tetragonal AgHfZn₆ (P4/mmm) / r2SCAN / volume per atom 15.4 A^3/atom
NbMoIr6 (P-6m2), +1.6% uniaxial strain along [1-100] / PBEsol / volume per atom 14.6 A^3/atom
orthorhombic BSe (boron monoselenide) (Fmm2) / r²SCAN+rVV10 / volume per atom 16.5 A^3/atom
tetragonal CuNb₂Ti (P4mm) / PBEsol / volume per atom 15.8 A^3/atom
trigonal Al₅As₄InP₂ (P3m1) / MACE-MPA-0+D3(BJ) (machine-learned potential) / volume per atom 22.8 A^3/atom
tetragonal GeInPt₅ (P4/mmm), +1.5% biaxial strain parallel to (001) / r2SCAN / volume per atom 16.5 A^3/atom
orthorhombic CoCsS₂ (Immm), -0.75% biaxial strain parallel to (100) / PBEsol / volume per atom 25.5 A^3/atom
Mn3IrCu2Al3 (P-62m), at 12 GPa / MACE-MPA-0 (machine-learned potential) / volume per atom 12.8 A^3/atom
triclinic C₄H₅BrN₂O (P1̄), 4 GPa / rVV10 / volume per atom 9.1 A^3/atom; vs measured: C4H5BrN2O (P-1) at ambient pressure: volume = 11.53 Å³/atom (293 K, diffraction)
orthorhombic BaCaP₂Zn (Cmc2₁) / SG4 / volume per atom 23.9 A^3/atom
orthorhombic Ag₁₄CoRu (Cmmm) / PBEsol / volume per atom 16.1 A^3/atom
CsCl-type yttrium monoarsenide / rMS-RPBEl / volume per atom 23.0 A^3/atom; vs measured: YAs (Fm-3m): volume = 24.21 Å³/atom (diffraction)
WSi2 (Pnma), +0.8% biaxial strain in the (001) plane / HSE06 / volume per atom 14.2 A^3/atom; vs measured: unstrained WSi2 (I4/mmm): volume = 13.48 Å³/atom (diffraction)
AgAuB2S4 (I-4) / PET-MAD-S 1.6 (machine-learned potential) / volume per atom 16.0 A^3/atom
tetragonal ordered Mg₀.₂₅Zn₀.₇₅Pt (I4/mmm), +1.2% biaxial strain parallel to (100) / r2SCAN / volume per atom 14.6 A^3/atom
Mg4Pd3In (P4/mmm), -2.4% uniaxial strain along [001] / PET-MAD-S 1.6 (machine-learned potential) / volume per atom 17.0 A^3/atom
orthorhombic AlCo₂Fe₄Hf₄In₃Rh₂ (Fmm2) / r2SCAN / volume per atom 14.9 A^3/atom
CuAl8 (I4/mmm) / HSE12s / volume per atom 15.7 A^3/atom
monoclinic SSb₂SeTe (C2/m) / PBEsol+D3 / volume per atom 26.6 A^3/atom
monoclinic Cu₄Se₆SnZr (Cm) / r2SCAN / volume per atom 23.2 A^3/atom
thortveitite-type scandium pyrosilicate, 10 GPa / PET-MAD-S 1.6 (machine-learned potential) / volume per atom 10.9 A^3/atom; vs measured: Sc2Si2O7 (C2/m) at ambient pressure: volume = 11.47 Å³/atom (diffraction)
orthorhombic Nb₁₁Ta (Cmmm) / GFN1-xTB (tight binding) / volume per atom 18.8 A^3/atom
orthorhombic CuHfPd₂ (Pmmn) / PET-MAD-S 1.6 (machine-learned potential) / volume per atom 15.2 A^3/atom
trigonal Cs₂La₂SSe₃ (P3m1) / PBEsol / volume per atom 33.9 A^3/atom